RPBE run on MnP-type PtGe(011) surface (Pnma, #62) finished: E_ads(H) from RPBE = -0.03 eV, E_ads(S) from RPBE = 0.025 eV, RPBE adsorption energy of H relative to that of S = -0.05 eV
the study of a defect in DD-RSH-CAM (with r2SCAN's lattice and size correction) run on zircon-type VLaO₄, oxygen-on-vanadium antisite defect finished: DD-RSH-CAM donor transition level below the conduction band minimum = 4.67 eV, E_A − E_VBM of the defect (DD-RSH-CAM) = 3.99 eV, depth of the deepest CTL from the closest band edge (DD-RSH-CAM functional) = 2.47 eV
r2SCAN+rVV10 run on ZnTc₂Ti₃ (P4/mmm, #123) finished: magnetic moment per atom = 0.0 μB per atom
r2SCAN+rVV10 run on realgar (As₄S₄), (12-1) surface finished: surface energy γ = 0.2 J m⁻²
r2SCAN+rVV10 run on Al₂C₃N₆(11-20) surface (R-3c, #167) finished: surface energy γ = 0.8 J m⁻²
HSE06 run on SnPb₃Te₄ (R-3m, #166) finished: theoretical smallest direct band-gap energy E_g,dir = 0.90 eV, theoretical E_gap with SO coupling = 0.13 eV
HSE06 run on AgAcOSe (P4/nmm, #129) finished: theoretical band gap E_g = 1.9 eV
r2SCAN run on Al₂La₅(201) surface (C2/c, #15) finished: surface energy γ = 0.9 J m⁻²
PBEsol run on Sc₃BiTe₂(100) surface (Cmcm, #63) finished: surface energy γ = 0.8 J m⁻²
r2SCAN run on AgHg2InSe4 (Cm) finished: D_calc = 6.78 g/cc, formation energy with respect to competing phases = 21 meV/atom, cohesive energy (E_coh) = 2.42 eV per atom, electronic density of states at the Fermi level N(E_F) = 0.01 per eV per atom
PBEsol run on Pd3Pb (Pm-3m) finished: enthalpy of formation = -0.3 eV per atom [expt.: formation enthalpy = -0.307 eV per atom (give or take 0.032, by direct synthesis calorimetry)]
r2SCAN run on Nb₂B₃ (Cmcm, #63) finished: average volume per atom = 10 Å^3/atom
r2SCAN run on Sm2ErGa2 (P4/mbm), (210) surface finished: surface energy γ = 1.3 J m⁻²
r2SCAN+rVV10 run on SnMgK₂Te₄ (I-42m, #121) finished: average volume per atom = 34 Å^3/atom
r2SCAN run on PdCu₃O₆ (P2/m, #10) (remark: the magnetic order is undecided) finished: magnetic moment per atom = 0.2 μB per atom
DD-RSH-CAM run on Ca₃SiO₄Cl₂ (P2₁/c, #14) finished: theoretical band gap E_g = 8.3 eV